DFT results

According to HSE06@PBE, SnBi4Te7 (P-3m1) ((0001) biaxial strain, ε∥ = +1.5%, ε⊥ = 0) (remark: doubtful: the step to a band edge, which was taken from another method's bands, may not hold here) has a theoretical band gap of 0.5 eV.
According to DFT (PBEsol), pyrite-type CdSe2 (Pa-3) (+1% biaxial strain in the (001) plane) has a hole mass (harmonic mean over directions) of 0.383 m_e, an energy relative to the unstrained cell of 0.920 meV/atom and a mean in-plane stress, positive in tension of 0.684 GPa.
According to r2SCAN meta-GGA, LiCuS (P4_2/mmc) has a volume of 14 Å³ per atom.
According to SevenNet-l3i5 (machine-learned potential), beta-iron monoboride ((001) in-plane biaxial strain of -1.2%) has an energy relative to the unstrained cell of 2.598 meV/atom and a mean in-plane stress, positive in tension of -4.354 GPa.
At the DFT-LDA level, NbMoN2 (P-3m1) (5 GPa) shows a change in volume of -1.315 %.
At the LAK level, ZnInGaTe4 (C2) ((001) in-plane biaxial strain of -3%) shows a mean electron effective mass of 0.24 electron masses.
According to r2SCAN meta-GGA, CsGeI2Br (P4/mmm) has a density of 4.516 g/cm³, a mean distance to the nearest neighbour of 3.122 Å, a lattice constant a of 5.972 Å, a lattice constant c of 5.561 Å and a mean distance from the Ge site to its 6 nearest neighbours of 2.917 Å.
At the HSE06 hybrid DFT level, MgNiTi2O6 (R3) shows a net magnetic moment of 0.2 μB per atom.
At the DFT (PBE) level, CuZn4 (C2/m) shows a density of states within about 0.2 eV of the Fermi level of 0.179 states/eV per atom.
According to MACE-MPA-0 (machine-learned potential), Si2N2O (Cmc21) has a volume of 12 Å³ per atom. Measurements on it find a volume of 11.82 Å³/atom (diffraction).
At the SCAN level, B6N5P (Cm) (remark: doubtful: it includes the strain energy of another functional's geometry) shows a formation energy of -0.9 eV per atom.
At the MACE-MPA-0 (machine-learned potential) level, thallium indium disulfide-III ((11-20) in-plane biaxial strain of +2%) shows an energy relative to the unstrained cell of 4.476 meV/atom and a mean in-plane stress, positive in tension of 1.418 GPa.